Computed values

At the PET-OMat-S (machine-learned potential) level, GaSc3O6 (space group R3) (-0.5% biaxial strain in the (0001) plane) shows a volume of 11 Å³/atom.

According to r2SCAN meta-GGA, trigonal copper chromium disulfide (space group #164) has a net magnetic moment of 0.8 μB/atom.

According to GGA-PBEsol, monoclinic copper(I) chromite (space group #12) has a volume of 10 Å³/atom. Measurements on CuCrO2 (R-3m) find a volume of 10.91 Å³/atom (diffraction).

According to PW91, rhombohedral NiRu (space group #166) (+1.6% biaxial strain in the (0001) plane) has a density of states within about 0.2 eV of the Fermi level of 1.470 states/eV per atom, a mean Fermi velocity of 3.491 10⁵ m/s, an energy relative to the unstrained cell of 10.29 meV/atom and a mean in-plane stress, positive in tension of 7.809 GPa.